crystal; space group; case; theory; remark; result; experimental value
Sn3Si3C4Ge2; P3m1; at 20 GPa; DFT-PBE; -; average volume per atom 14 A^3/atom; -
Ga₂AlP₂Sb; No. 156; -; DFT-PBE; without LO-TO splitting; top zone-centre optical mode 382 cm^-1; -
α-BiFeO₃; -; +3% (0001) biaxial strain; DFT-HSE06; -; calculated band-gap energy 3.1 eV; -
Al₃Ga₂P₃As₂; No. 160; -; DFT-PBEsol; -; average volume per atom 21 A^3/atom; -
GaInAl₂N₄; No. 123; at 8 GPa; DFT-PBEsol; -; average volume per atom 10 A^3/atom; -
Cu₂ZnSnS₄; No. 82; under uniaxial strain of -1% in the [001] direction; DFT-PBEsol; -; mean strain normal to the load axis 0.396 %; -
LuIn₃; No. 221; -; DFT-r2SCAN; -; calculated band-gap energy 0.0 eV; band gap = 0 eV (a metal, no gap)
Pd₆GeSi₂; No. 174; at 3 GPa; DFT-PBEsol; -; density of states within about 0.2 eV of the Fermi energy 0.228 states/eV per atom; -
AgIn4; I4/mmm; -; DFT-PBEsol; -; formation energy from the elements 0.0 eV per atom; -
ScAgBr₄; No. 10; under uniaxial strain of -2.4% in the [001] direction; DFT (LDA); -; calculated direct gap Eg,dir 1.247 eV; -
NaMo3O9; P6/mmm; -; DFT-PBEsol; -; average volume per atom 14 A^3/atom; -
TaNbO4; Cmmm; -; DFT (LDA); -; average volume per atom 11 A^3/atom; -
RbAgO; No. 139; -; HSE06@PBE; -; calculated band-gap energy 3.0 eV; -
Pb3La3TlGa2; P3; -; DFT-PBE; -; "theoretical density 8.727 g cm⁻³; average nearest-neighbor distance 3.024 Å; lattice constant a 8.110 Å; c 4.617 Å; average Pb-site bond length (12 nearest neighbors) 3.461 Å"; -
Fe₂Mn; No. 139; -; DFT-PBEsol; doubtful; "density of states within about 0.2 eV of the Fermi energy 1.144 states/eV per atom; mean Fermi velocity ⟨vF⟩ 3.231 10⁵ m/s; spin polarization ratio near the Fermi energy -10.57 %; maximum local spin moment 1.496 μB"; -
ordered Ge₂.₅Si₀.₅N₄; No. 82; -; PET-OMat-S (machine-learned potential); -; formation energy from the elements -0.2 eV per atom; -
Al5B2P7; Imm2; -; PET-OMat-S+D3(BJ) (machine-learned potential); -; "Voigt–Reuss–Hill shear modulus 59.77 GPa; E_Hill 149.9 GPa; Poisson's ratio from the Hill-averaged bulk and shear moduli 0.254; Vickers hardness (empirical model) 9.025 GPa; isotropic aggregate VP 8.446 km/s; polycrystalline transverse sound velocity 4.849 km/s"; -
MnPdNi₆; No. 123; -; MACE-MPA-0 (machine-learned potential); -; incompressibility 184 GPa; -
Zn₄GeSiO₈; No. 156; -; mBJ; doubtful; directionally averaged hole effective mass (harmonic mean) 1.681 m0; -
NiCu₂Zn; No. 123; -; DFT-PBE; -; "ρ0λ within the basal plane 9.913 10⁻¹⁶ Ω m²; bulk resistivity × MFP, c direction 19.25 10⁻¹⁶ Ω m²"; -
Cu₂In; No. 38; -; DFT-PBE; -; density of states within about 0.2 eV of the Fermi energy 0.298 states/eV per atom; -
η-AuSn₄; No. 68; -; SCAN; -; average volume per atom 25 A^3/atom; AuSn4 (Aea2): volume = 24.84 Å³/atom (diffraction)
TiSn₃S₆Se₂; No. 8; +1.2% (001) biaxial strain; DFT-PBEsol; -; "lattice constant a 12.51 Å; unit-cell edge length b 7.599 Å; c 7.179 Å; theoretical density 4.432 g cm⁻³; average nearest-neighbor distance 2.507 Å; shortest S–neighbor distance in the first coordination shell 2.343 Å"; -
In4N3As; Amm2; -1% biaxial strain in the (010) plane; DFT-PBE; -; "density of states within about 0.2 eV of the Fermi energy 0.124 states/eV per atom; E(ε) − E(0) 1.852 meV per atom; mean in-plane stress σ∥ (positive = tensile) -1.496 GPa"; -
wurtzite ZnO; No. 186; under uniaxial strain of +1% in the [11̄00] direction; DFT (LDA); without LO-TO splitting; top zone-centre optical mode 550 cm^-1; unstrained ZnO (P63mc): highest zone-centre phonon = 551.7 cm⁻¹ (single crystal, 10 K, inelastic neutron scattering)
cadmoselite (CdSe); -; -; WC; -; average volume per atom 28 A^3/atom; volume = 28.05 Å³/atom (diffraction)
ordered In₀.₅Ga₀.₅S; -; 2D sheet, isotropic in-plane strain of -2%; WC; -; calculated band-gap energy 2.1 eV; -
TaVO₅; No. 10; -; DFT (LDA); doubtful: it includes the strain energy of another functional's geometry; formation energy from the elements -2.8 eV per atom; -
AlF₃; No. 221; -; DFT-PBEsol; -; average volume per atom 12 A^3/atom; AlF3 (R-3c): volume = 10.90 Å³/atom (diffraction)
CaGa₂P₂; No. 194; +0.8% (0001) biaxial strain; CHGNet 0.3.0 (machine-learned potential); -; average volume per atom 21 A^3/atom; -
ordered TiSi₀.₇₅Ge₀.₂₅; No. 10; -1% (100) biaxial strain; DFT-r2SCAN; -; average volume per atom 15 A^3/atom; -
TaNb; Cmmm; -; PET-OMat-S (machine-learned potential); -; lowest zone-centre optic mode frequency (negative when imaginary) 107.5 cm^-1; -